Computed values

With hybrid DFT (HSE06), we obtain for SmNaTe₂ in R3̄m (remark: 4f levels left out) a computed direct band gap of 2.82 eV and a computed energy gap including spin-orbit interaction of 1.42 eV.
Calculations on Y₂Ba₃O₆ in I4/mmm with hybrid DFT (HSE06) yield a computed direct band gap of 3.99 eV.
Calculations on MgLi₂SiO₄ in Pc with hybrid DFT (HSE06) yield a computed direct band gap of 7.04 eV.
With hybrid DFT (HSE06), we obtain for Ag₂GeTeO₆ in R3 a computed direct band gap of 2.02 eV and a computed energy gap including spin-orbit interaction of 1.97 eV.
Calculations on tetradymite-type Bi₂TeSe₂ with rev-vdW-DF2 yield a computed direct band gap of 0.54 eV. As measured, Bi2TeSe2 (alloy, R-3m) has a band gap of 0.25 eV (ARPES at 10-80 K).
Calculations on ordered ZnSe₀.₂₅S₀.₇₅ in P4̄3m with hybrid DFT (HSE06) yield a computed direct band gap of 3.03 eV.
Calculations on ordered Mg₀.₂₅Hg₀.₂₅Cd₀.₅S in Pmn2₁ with hybrid DFT (HSE06) yield a computed direct band gap of 2.31 eV.
Calculations on scheelite-type MoSrO₄ with hybrid DFT (HSE06) yield a computed direct band gap of 5.16 eV and a computed energy gap including spin-orbit interaction of 5.15 eV.